Crystal, Symmetry, System, Theory, Remark, Result, lab value
BaTaO3, "Pm-3m, no. 221", -, GGA-PBEsol, -, mean atomic volume 14 A^3/atom, -
FePdB, Cm, on the lattice of FeNiB, GGA-PBE, -, net spin moment 0.6 Bohr magnetons per atom, -
SnO2, "P63/mmc, no. 194", -, GGA-PBE, -, mean atomic volume 30 A^3/atom, SnO2 (P42/mnm): volume = 11.92 Å³/atom (diffraction)
Si3Ge3N8, "C2, no. 5", -, revPBE, doubtful: it includes the strain energy of another functional's geometry, E_f -0.3 eV atom⁻¹, -